Within r²SCAN+D3(BJ), Zn6SeTe5 [R3] is found to have an electron effective mass of 0.13 electron masses.
Hf2Ta3Rh [R-3m] was studied in SevenNet-l3i5 (machine-learned potential), where its volume equals 19.1 Å³ per atom.
BaY2O4 [Cmcm] (on the lattice of BaLa2O4) was studied in DFT-PBEsol, where its computed band gap equals 3.02 eV.
Within GW (G0W0@r²SCAN), Ba4SbCl5 [Immm] is found to have a computed band gap of 2.69 eV.
Sr₂AuCuAs₂ [P-6m2, No. 187] was studied in PET-MAD-S 1.6 (machine-learned potential), where its bulk modulus equals 59 GPa.
Fe₃Al₂Sn [P-3m1, No. 164] was studied in DFT-r2SCAN, where its lattice constant a equals 4.303 Å, its lattice constant c equals 5.162 Å, its density equals 6.824 g/cm³ and its mean distance to the nearest neighbour equals 2.556 Å.
Within DFT-r2SCAN, ordered PbSe₀.₅Te₀.₅ [Pmc2₁, No. 26] (remark: doubtful: it relaxed to a cell whose proportions differ from the given one's by over 8%) is found to have a volume of 39.1 Å³ per atom.
Within DFT-r2SCAN, Zr₃IrCuNiAl₃ [P-6, No. 174] is found to have a phonon-limited resistivity at 300 K of 47.4 μΩ cm.
Ba2AsCl [P4/mmm] was studied in rSCAN, where its formation energy equals -1.91 eV per atom.
Within DFT-HSE06, iron monosilicide [P6/mmm, No. 191] is found to have a computed band gap of 0.00 eV. Experiment gives FeSi (B20 cubic chiral, P213) a band gap of 0.06 eV (single crystal, electrical resistivity).
Ir₄As₄TeSe₃ [R3, No. 146] was studied in DFT-HSE06, where its lattice constant a equals 8.529 Å, its lattice constant c equals 10.30 Å, its density equals 11.00 g/cm³ and its mean distance to the nearest neighbour equals 2.457 Å.
Sr₂Mg₃O₅ [Immm, No. 71] was studied in DFT-r2SCAN, where its formation energy equals -2.81 eV per atom.
RbCdTlCl6 [P312] was studied in DFT-r2SCAN (remark: doubtful), where its hole mass (harmonic mean over directions) equals 6.576 m_e.
Within DFT-PBEsol, Nb₄V₂CN [P-3m1, No. 164] is found to have a density of states within about 0.2 eV of the Fermi level of 1.124 states/eV per atom, a spin polarisation near the Fermi level of -0.92 % and a largest spin moment on one atom of 0.543 μB.
MoCu₂ [R-3m, No. 166] was studied in DFT-r2SCAN, where its formation energy equals 0.30 eV per atom.
Within DFT-HSE06, ordered Rb₀.₅K₁.₅S [P-4m2, No. 115] is found to have a density of 2.083 g/cm³, a mean distance to the nearest neighbour of 3.248 Å, a lattice constant a of 5.319 Å, a lattice constant c of 7.521 Å and a mean distance from the Rb site to its 4 nearest neighbours of 3.286 Å.
Within DFT-r2SCAN, Ag2InAlS2Se2 [C2] is found to have a lowest optical phonon at the zone centre (negative if imaginary) of 18.28 cm⁻¹.
Within DFT-PBEsol, ScZrRhCu [F-43m] is found to have a volume of 16.8 Å³ per atom.
Within CHGNet 0.3.0 (machine-learned potential), WMoSn [I4/mmm, No. 139] (+1% biaxial strain parallel to (001), zero out-of-plane strain) (remark: doubtful: it relaxed to a cell whose proportions differ from the given one's by over 8%) is found to have an energy relative to the unstrained cell of 1.779 meV/atom and a mean in-plane stress, positive in tension of 1.448 GPa.
Sc2Ag3 [I4/mmm] was studied in DFT-HSE06, where its density of states within about 0.2 eV of the Fermi level equals 0.478 states/eV per atom.
cadmium carbodiimide [R-3m, No. 166] was studied in RPA@r²SCAN, where its formation energy equals 0.11 eV per atom.
Li₇AgO₄ [P-43m, No. 215] was studied in DFT-r2SCAN, where its density equals 3.297 g/cm³, its mean distance to the nearest neighbour equals 2.028 Å, its lattice constant a equals 4.806 Å, its mean distance from Li to its 4 nearest neighbours equals 2.062 Å and its mean distance from Ag to its 4 nearest neighbours equals 2.248 Å.
ZrWCoSi2 [I-4m2] was studied in DFT-PBEsol (remark: without LO-TO splitting), where its highest zone-center phonon equals 518 cm⁻¹.
chromium diarsenide [C2/m, No. 12] (+4.5% uniaxial deformation along [001]) was studied in rev-vdW-DF2, where its volume equals 16.0 Å³ per atom.
ScAlSn [Cmcm, No. 63] was studied in PET-OMat-S (machine-learned potential), where its volume equals 21.5 Å³ per atom.
Within DD-r²SCANH, LaSbS2F2 [Pmn21] is found to have a computed band gap of 3.04 eV.
Within PET-MAD-S 1.6 (machine-learned potential), ditungsten nitride [P6₃/mmc, No. 194] (remark: without LO-TO splitting) is found to have a highest zone-center phonon of 530 cm⁻¹.
BaSrCaFeS₆ [F-43m, No. 216] was studied in mBEEF, where its magnetic moment equals 0.37 μB per atom.
Ti₃TaNb₂W₃Al₃ [Imm2, No. 44] was studied in N12, where its lowest optical phonon at the zone centre (negative if imaginary) equals 98.88 cm⁻¹.
Ta₂WZrC₄ [Cmmm, No. 65] (with the lattice vectors of Ta₂WTiC₄) was studied in OFR2, where its density of states within about 0.2 eV of the Fermi level equals 0.283 states/eV per atom.
Within DFT-r2SCAN, Fe₈Al [I4/mmm, No. 139] (remark: without LO-TO splitting) is found to have a highest zone-center phonon of 327 cm⁻¹.
Within DFT-PBEsol, FeB-type titanium monosilicide (remark: without LO-TO splitting) is found to have a highest zone-center phonon of 465 cm⁻¹.